Calculated properties

PBEsol+DMFT predicts that HfCrRuAl (space group F-43m, cubic) (ε_biax = +2.4% in the (111) plane, all other strains zero) has a theoretical energy band gap of 0.29 eV.

In experiments on unstrained ScCo2 (MgCu2 type, Fd-3m), the band gap is 0 eV (a metal, no gap). HSE06 hybrid DFT gives ScCo2 (space group Fd-3m, cubic) (keeping the UCo2 lattice) a theoretical energy band gap of 0.00 eV.

LAK gives WGe2 (space group I4/mmm) (+3.6% biaxial strain in the (001) plane) a theoretical energy band gap of 0.00 eV.

HSE06+D3(BJ) predicts that Ga5Al3Te3Se5 (space group P3m1, trigonal) ([11-20]–[1-100] shear strain: +3.6%) has a theoretical energy band gap of 0.95 eV.

HSE06 hybrid DFT gives CaSn2Bi2 (space group R-3m, rhombohedral) ((10-10) biaxial strain, ε = -3%) a theoretical energy band gap of 0.00 eV.

Experiment gives PbSe (phase not stated) a band gap of 0.26 eV (direct, at L point). LC-ωPBE gives lead(II) selenide (PbSe) (space group P6_3mc, hexagonal) a theoretical energy band gap of 3.94 eV.

LDA+U gives FeBi2O6 (space group Pnnm, orthorhombic) (at p = 20 GPa) a theoretical energy band gap of 0.00 eV.

PBEsol+DMFT gives LaPdAl (space group Pnma, orthorhombic) (keeping the GdPdAl lattice) a theoretical energy band gap of 0.00 eV.

Measurements on unstrained BeTe (F-43m) find a band gap of 2.8 eV. HSE06 hybrid DFT predicts that beryllium telluride (BeTe) (space group F-43m, cubic) ((111) biaxial strain, ε = +1.6%) has a theoretical energy band gap of 2.60 eV.

r2SCAN meta-GGA predicts that Ni3Sb4 (space group C2/m, monoclinic) (at p = 2.5 GPa) has a theoretical energy band gap of 0.00 eV.

Experimentally, Cu2SiS3 (Cc) has a band gap of 2.56 eV (powder). r2SCAN meta-GGA predicts that monoclinic Cu2SiS3 (space group Cc) has a theoretical energy band gap of 1.65 eV.

MGGAC gives Lu3CuGeS7 (space group P6_3, hexagonal) a theoretical energy band gap of 2.36 eV.

DFT (PBEsol) gives BaCoF6 (space group R-3m, rhombohedral) a theoretical energy band gap of 0.00 eV.

HSE06 hybrid DFT predicts that Mn2Cl2BrI (space group R3m, rhombohedral) has a theoretical energy band gap of 2.91 eV.

In experiments on unstrained C6H6 (Pbca), the optical gap is 4.7 eV (lowest singlet exciton). r2SCAN+rVV10 gives benzene (C6H6) (space group Pbca, orthorhombic) ((010) biaxial strain, ε = +0.75%) a theoretical energy band gap of 4.61 eV.

HSE06 hybrid DFT predicts that Sr2TaNO3 (space group Immm, orthorhombic) (at p = 2 GPa) has a theoretical energy band gap of 1.77 eV.

HISS+SOC predicts that Hg3Be2Se4Te (space group Imm2, orthorhombic) has a theoretical energy band gap of 0.86 eV.

HSE06 hybrid DFT gives Eu2H3F (space group P-3m1, trigonal) (remark: doubtful) a theoretical energy band gap of 1.10 eV.

HSE06 hybrid DFT predicts that VTeSe (space group P-3m1, trigonal) (keeping the SnTeSe lattice) has a theoretical energy band gap of 0.00 eV.

HSEsol predicts that C2Cl2FNS (space group P2_12_12_1, orthorhombic) has a theoretical energy band gap of 5.15 eV.

r2SCAN+rVV10 gives C2I4O2Pt2 (space group C2/c, monoclinic) a theoretical energy band gap of 1.80 eV.

HSE06+D3 gives Bi2Sb4SeTe8 (space group Cm) (+1.2% biaxial strain in the (001) plane) a theoretical energy band gap of 0.55 eV.

r2SCAN meta-GGA predicts that Fe2Co7Pt3 (space group Cm, monoclinic) ((001) biaxial strain, ε = -3%) has a theoretical energy band gap of 0.00 eV.

HSE06+D3(BJ) predicts that TaTi2S2Se4 (space group Cm) (on the lattice of TaSn2S2Se4) has a theoretical energy band gap of 0.00 eV.